## Ba2CdTe3 (Pnma)
r²SCANh results
cell volume per atom: 38.2 A^3/atom
observed: volume = 37.20 Å³/atom (293 K, diffraction)

## Cs2CaH4 (No. 139)
r²SCAN+rVV10 results
cell volume per atom: 22.7 A^3/atom

## TlGd2CuSe4 (No. 63)
r²SCAN+rVV10 results
cell volume per atom: 25.8 A^3/atom

## CaZr2Ir2 (No. 139)
r2SCAN results
cell volume per atom: 19.9 A^3/atom

## Zr9W4B (No. 194)
r2SCAN results
cell volume per atom: 19.9 A^3/atom

## LaMn2Si2 (I4/mmm), no spin
r2SCAN results
cell volume per atom: 16.8 A^3/atom
observed: LaMn2Si2 (I4/mmm): volume = 18.03 Å³/atom (diffraction)

## Ta3SeI3Br4 (No. 156)
rev-vdW-DF2 results
cell volume per atom: 28.0 A^3/atom

## Te17Se12 (No. 1)
r²SCAN+rVV10 results
cell volume per atom: 30.8 A^3/atom

## D019 Fe3Ga
PBEsol results
cell volume per atom: 11.5 A^3/atom
observed: Fe3Ga (Pm-3m): volume = 12.67 Å³/atom (diffraction)

## β-SrSi2 (I41/amd)
r2SCAN results
cell volume per atom: 22.8 A^3/atom
observed: volume = 22.63 Å³/atom (diffraction)

## scheelite-type calcium chromate
r2SCAN results
cell volume per atom: 12.3 A^3/atom
observed: CaCrO4 (I41/amd): volume = 13.89 Å³/atom (diffraction)

## Zr2GeTe (No. 194)
r²SCAN+rVV10 results
cell volume per atom: 22.4 A^3/atom

## Ni4CdSb12 (No. 204)
r²SCAN+rVV10 results
cell volume per atom: 22.9 A^3/atom

## Ca2P2S6 (No. 12)
r2SCAN results
cell volume per atom: 25.4 A^3/atom

## Cu4Au5 (No. 139)
r2SCAN results
cell volume per atom: 15.0 A^3/atom

## Ba3In4O9 (No. 155)
r2SCAN results
cell volume per atom: 15.4 A^3/atom

## Ti3MoIr2 (P-3m1)
r2SCAN results
cell volume per atom: 14.9 A^3/atom

## Li2PoBr6 (P-31m)
r²SCAN+rVV10 results
cell volume per atom: 28.0 A^3/atom

## Ca2MnF6 (No. 136)
r²SCAN+U+rVV10 results
cell volume per atom: 14.7 A^3/atom

## Sc2CSe (No. 166)
HSE06 results
cell volume per atom: 16.2 A^3/atom

## Zr7VMo8O32 (C2)
r²SCAN+U results
cell volume per atom: 10.5 A^3/atom

## Ca16Cr15WO48 (P-1)
r²SCAN+U results
cell volume per atom: 10.6 A^3/atom

## BaRh2P2 (No. 139)
r2SCAN results
cell volume per atom: 19.8 A^3/atom

## Zr2MoO6 (No. 2)
r²SCAN+U results
cell volume per atom: 11.4 A^3/atom